First-principles data

- titanium chromium aluminum carbide (Ti₃Cr₃Al₂C₄) in P3̄m1, in the Ti₃Ta₃Al₂C₄ lattice: DFT-r2SCAN magnetic moment per atom 0.53 Bohr magnetons per atom
- 4H-tin(IV) sulfide in P6₃mc, (0001) plane strained biaxially by -0.8%: PBE+D3(BJ) lowest zone-center optical phonon frequency (negative if imaginary) 28.58 cm^-1, mean electronic dielectric constant ε∞ 7.867; vs experiment: unstrained SnS2 (P-3m1): electronic permittivity 7.6 (in the basal plane)
- sphalerite-type cadmium selenide: DFT-r2SCAN νH 0.367, longitudinal wave speed cL in a polycrystal 3.629 km/s, transverse wave speed cT in a polycrystalline solid 1.666 km/s, Debye temperature (elastic) 182.4 K; vs experiment: CdSe (P63mc): Poisson's ratio 0.37, longitudinal speed of sound 3.68 km/s (polycrystal, 295 K, ultrasonic pulse-echo), transverse speed of sound 1.54 km/s (300 K), Debye temperature 181.7 K (at 0 K)
- intermetallic Ag₅InSn₂ in Pmm2, at a pressure of 2 GPa: PBE+D3(BJ) density of electronic states g(E) within roughly 0.2 eV on either side of the Fermi level 0.282 states/eV per atom